PBEsol predicts that Cu3Sc2GaO6 (space group C2/m) has a static dielectric constant of 13.1.

PBEsol gives CuAg3I4 (space group P-43m) (remark: doubtful) a static dielectric constant of 7.5.

PBEsol gives Rb3VO8 (space group I-42m) a static dielectric constant of 10.1.

In experiments on CuAlO2 (R-3m), the static permittivity is 9.3 (single crystal, in the basal plane, infrared reflectance and fringe fit). PBEsol gives delafossite CuAlO2 (space group R-3m) a static dielectric constant of 9.5.

PBEsol predicts that Y2ScInN4 (space group R-3m) has a static dielectric constant of 52.1.

PBEsol gives ordered K2Se0.75S0.25 (space group Pm-3m) a static dielectric constant of 6.2.

PBEsol predicts that PbZnSe2 (space group P-4m2) (remark: doubtful) has a static dielectric constant of 13.7.

PBEsol gives GaBP2 (space group P3m1) (remark: doubtful) a static dielectric constant of 11.2.